Within r2SCAN, calcium manganese nitride (Ca2MnN2) in C2/m is found to have a lattice parameter a of 10.89 Å, a unit cell dimension b of 4.990 Å, a unit-cell edge length c of 6.556 Å, a D_calc of 3.474 g cm⁻³, a mean NN distance of 2.056 Å and a β angle of the conventional unit cell of 118.9 °.
Ga3AlP2Sb2 in Cmm2 (+1.5% uniaxial strain along [001]) was studied in HSE06, where its lattice parameter a equals 8.158 Å, its unit cell dimension b equals 8.162 Å, its unit-cell edge length c equals 5.913 Å, its D_calc equals 4.569 g cm⁻³, its mean NN distance equals 2.474 Å and its shortest P nearest-neighbour distance equals 2.423 Å.
Within r2SCAN, CaAgCuSi2 in F222 is found to have a lattice parameter a of 5.866 Å, a unit cell dimension b of 5.870 Å, a unit-cell edge length c of 10.22 Å, a D_calc of 5.053 g cm⁻³, a mean NN distance of 2.557 Å and a mean Ag–neighbor distance (4 nearest neighbors) of 2.501 Å.
copper manganese arsenide (CuMnAs) in P4/nmm (-3% biaxial strain in the (001) plane) was studied in PBEsol (remark: not the ground state), where its lattice parameter a equals 3.433 Å, its unit-cell edge length c equals 6.530 Å, its D_calc equals 8.346 g cm⁻³, its mean NN distance equals 2.380 Å, its shortest Cu nearest-neighbour distance equals 2.428 Å and its distance from copper to the furthest atom in its first coordination sphere equals 2.503 Å. When CuMnAs (P4/nmm) is measured, a = 3.82, c = 6.318 Å (film, X-ray diffraction).
Li2Cd2PSb in R3m was studied in r2SCAN, where its lattice parameter a equals 4.525 Å, its unit-cell edge length c equals 22.15 Å, its D_calc equals 4.965 g cm⁻³ and its mean NN distance equals 2.692 Å.
HgZnSe2 in Cm was studied in r2SCAN, where its lattice parameter a equals 13.84 Å, its unit cell dimension b equals 4.158 Å, its unit-cell edge length c equals 7.290 Å, its D_calc equals 6.804 g cm⁻³, its mean NN distance equals 2.508 Å and its β angle of the conventional unit cell equals 99.51 °.
Mo2Si in I4/mcm was studied in r2SCAN, where its lattice parameter a equals 5.933 Å, its unit-cell edge length c equals 4.918 Å, its D_calc equals 8.440 g cm⁻³, its mean NN distance equals 2.521 Å, its shortest Mo nearest-neighbour distance equals 2.552 Å and its distance from molybdenum to the furthest atom in its first coordination sphere equals 3.162 Å.
MgHg2Te3 in Imm2 was studied in HSE06, where its lattice parameter a equals 4.635 Å, its unit cell dimension b equals 13.85 Å, its unit-cell edge length c equals 6.506 Å, its D_calc equals 6.429 g cm⁻³, its mean NN distance equals 2.812 Å and its shortest Hg nearest-neighbour distance equals 2.836 Å.